First-principles data

WC predicts that rock-salt YP [Fm-3m] has a longitudinal wave speed c<sub>L</sub> in a polycrystal of 6.225 km s⁻¹, a shear sound speed (polycrystalline) of 3.709 km s⁻¹ and a Θ<sub>D</sub> (elastic) of 436.3 K.
GFN1-xTB (tight binding) gives NaCl-type gallium arsenide a longitudinal wave speed c<sub>L</sub> in a polycrystal of 4.115 km s⁻¹, a shear sound speed (polycrystalline) of 2.040 km s⁻¹ and a Θ<sub>D</sub> (elastic) of 252.8 K. Experiment gives GaAs (F-43m) a longitudinal speed of sound of 5.15 km/s (acoustic velocity for backward Brillouin scattering), a transverse speed of sound of 3.35 km/s (300 K) and a Debye temperature of 360 K (effective value at 300 K).
PBE predicts that cubic barium stannate [Pm-3m, #221] has a longitudinal wave speed c<sub>L</sub> in a polycrystal of 6.034 km s⁻¹, a shear sound speed (polycrystalline) of 3.575 km s⁻¹ and a Θ<sub>D</sub> (elastic) of 482.4 K. In experiments on it, the longitudinal speed of sound is 6.37 km/s (at 95% of full density, at room temperature, by ultrasonic pulse-echo, on a polycrystal), the transverse speed of sound is 3.814 km/s (polycrystal, 95% dense, ultrasonic pulse-echo) and the Debye temperature is 522 K (cubic, ceramic, from elastic constants).
PBE gives Al<sub>6</sub>As<sub>5</sub>P [Cm, #8] a longitudinal wave speed c<sub>L</sub> in a polycrystal of 6.039 km s⁻¹, a shear sound speed (polycrystalline) of 3.468 km s⁻¹ and a Θ<sub>D</sub> (elastic) of 403.0 K.
PBEsol gives In<sub>4</sub>AlGaAs<sub>6</sub> [Cm, #8] a longitudinal wave speed c<sub>L</sub> in a polycrystal of 4.328 km s⁻¹, a shear sound speed (polycrystalline) of 2.377 km s⁻¹ and a Θ<sub>D</sub> (elastic) of 265.5 K.
PET-OMat-S+D3(BJ) (machine-learned potential) gives AlInGaAs<sub>3</sub> [P1, #1] a longitudinal wave speed c<sub>L</sub> in a polycrystal of 4.676 km s⁻¹, a shear sound speed (polycrystalline) of 2.579 km s⁻¹ and a Θ<sub>D</sub> (elastic) of 294.3 K.
PBE predicts that GaSb (gallium antimonide) has a longitudinal wave speed c<sub>L</sub> in a polycrystal of 3.954 km s⁻¹, a shear sound speed (polycrystalline) of 2.289 km s⁻¹ and a Θ<sub>D</sub> (elastic) of 243.5 K. In experiments on it, the longitudinal speed of sound is 4.3 km/s, the transverse speed of sound is 2.52 km/s and the Debye temperature is 265.5 K (sphalerite, from elastic constants, from elastic moduli, at 0 K).
SevenNet-l3i5 (machine-learned potential) gives zinc-blende boron phosphide [F-43m, #216] a longitudinal wave speed c<sub>L</sub> in a polycrystal of 8.442 km s⁻¹, a shear sound speed (polycrystalline) of 4.296 km s⁻¹ and a Θ<sub>D</sub> (elastic) of 630.7 K. As measured, BP (F-43m) has a Debye temperature of 975 K (adamantine, single crystal).
PBEsol gives rock-salt sodium hydride a longitudinal wave speed c<sub>L</sub> in a polycrystal of 5.951 km s⁻¹, a shear sound speed (polycrystalline) of 3.753 km s⁻¹ and a Θ<sub>D</sub> (elastic) of 513.3 K.
PET-MAD-S 1.6 (machine-learned potential) predicts that CdTe (cadmium telluride) has a longitudinal wave speed c<sub>L</sub> in a polycrystal of 2.926 km s⁻¹, a shear sound speed (polycrystalline) of 1.247 km s⁻¹ and a Θ<sub>D</sub> (elastic) of 128.1 K. Experiment gives CdTe (F-43m) a longitudinal speed of sound of 3.35 km/s (zincblende), a transverse speed of sound of 1.7 km/s (zincblende, 300 K) and a Debye temperature of 162 K (cubic, 300 K).
PET-OMat-S+D3(BJ) (machine-learned potential) gives Si<sub>3</sub>Ge<sub>3</sub>N<sub>8</sub> [C2, #5] a longitudinal wave speed c<sub>L</sub> in a polycrystal of 9.158 km s⁻¹, a shear sound speed (polycrystalline) of 5.202 km s⁻¹ and a Θ<sub>D</sub> (elastic) of 786.8 K.
r2SCAN gives zinc-blende mercury sulfide a longitudinal wave speed c<sub>L</sub> in a polycrystal of 3.234 km s⁻¹, a shear sound speed (polycrystalline) of 1.388 km s⁻¹ and a Θ<sub>D</sub> (elastic) of 157.5 K. In experiments on HgS (cinnabar, P3121), the longitudinal speed of sound is 2.4 km/s and the transverse speed of sound is 1.27 km/s. In experiments on HgS (phase not stated), the Debye temperature is 152 K (calorimetric, extrapolated to 0 K).
PET-OMat-S (machine-learned potential) predicts that NaTh3 [Pm-3m] has a longitudinal wave speed c<sub>L</sub> in a polycrystal of 2.816 km s⁻¹, a shear sound speed (polycrystalline) of 1.543 km s⁻¹ and a Θ<sub>D</sub> (elastic) of 161.2 K.
PBE gives InP (indium phosphide) a longitudinal wave speed c<sub>L</sub> in a polycrystal of 4.707 km s⁻¹, a shear sound speed (polycrystalline) of 2.618 km s⁻¹ and a Θ<sub>D</sub> (elastic) of 291.4 K. In the lab, InP (F-43m) shows a longitudinal speed of sound of 5.13 km/s, a transverse speed of sound of 3.1 km/s and a Debye temperature of 420 K (cubic, 300 K).
MACE-MPA-0 (machine-learned potential) gives Al<sub>3</sub>GaN<sub>2</sub>P<sub>2</sub> [Pm, #6] a longitudinal wave speed c<sub>L</sub> in a polycrystal of 7.168 km s⁻¹, a shear sound speed (polycrystalline) of 3.845 km s⁻¹ and a Θ<sub>D</sub> (elastic) of 516.0 K.
r2SCAN predicts that vacancy-ordered double perovskite cesium platinum iodide has a longitudinal wave speed c<sub>L</sub> in a polycrystal of 1.857 km s⁻¹, a shear sound speed (polycrystalline) of 1.051 km s⁻¹ and a Θ<sub>D</sub> (elastic) of 99.33 K.
PET-OMat-S (machine-learned potential) gives Ge7C [P-43m] a longitudinal wave speed c<sub>L</sub> in a polycrystal of 4.895 km s⁻¹, a shear sound speed (polycrystalline) of 2.826 km s⁻¹ and a Θ<sub>D</sub> (elastic) of 341.3 K.
PET-OMAD-S (machine-learned potential) predicts that SiGe<sub>5</sub>N<sub>8</sub> [R-3m, #166] has a longitudinal wave speed c<sub>L</sub> in a polycrystal of 8.861 km s⁻¹, a shear sound speed (polycrystalline) of 5.461 km s⁻¹ and a Θ<sub>D</sub> (elastic) of 842.9 K.
GFN1-xTB (tight binding) predicts that Si<sub>7</sub>C [P-43m, #215] has a longitudinal wave speed c<sub>L</sub> in a polycrystal of 8.736 km s⁻¹, a shear sound speed (polycrystalline) of 4.753 km s⁻¹ and a Θ<sub>D</sub> (elastic) of 592.6 K.
PBEsol gives LaTh3Zn2 [Fmm2] a longitudinal wave speed c<sub>L</sub> in a polycrystal of 3.178 km s⁻¹, a shear sound speed (polycrystalline) of 1.643 km s⁻¹ and a Θ<sub>D</sub> (elastic) of 185.1 K.
PET-MAD-S 1.6 (machine-learned potential) gives Ge<sub>4</sub>SnSiN<sub>8</sub> [I-4, #82] a longitudinal wave speed c<sub>L</sub> in a polycrystal of 7.732 km s⁻¹, a shear sound speed (polycrystalline) of 4.212 km s⁻¹ and a Θ<sub>D</sub> (elastic) of 618.4 K.
PBEsol predicts that Cs<sub>3</sub>RbH<sub>4</sub> [Pm-3m, #221] has a longitudinal wave speed c<sub>L</sub> in a polycrystal of 2.473 km s⁻¹, a shear sound speed (polycrystalline) of 1.504 km s⁻¹ and a Θ<sub>D</sub> (elastic) of 159.8 K.
GFN1-xTB (tight binding) predicts that zinc-blende aluminum phosphide has a longitudinal wave speed c<sub>L</sub> in a polycrystal of 7.226 km s⁻¹, a shear sound speed (polycrystalline) of 4.044 km s⁻¹ and a Θ<sub>D</sub> (elastic) of 482.0 K. Experiment gives it a Debye temperature of 687 K (300 K).
PET-OMat-S (machine-learned potential) gives CaMgGe [F-43m, #216] a longitudinal wave speed c<sub>L</sub> in a polycrystal of 4.863 km s⁻¹, a shear sound speed (polycrystalline) of 2.918 km s⁻¹ and a Θ<sub>D</sub> (elastic) of 323.7 K.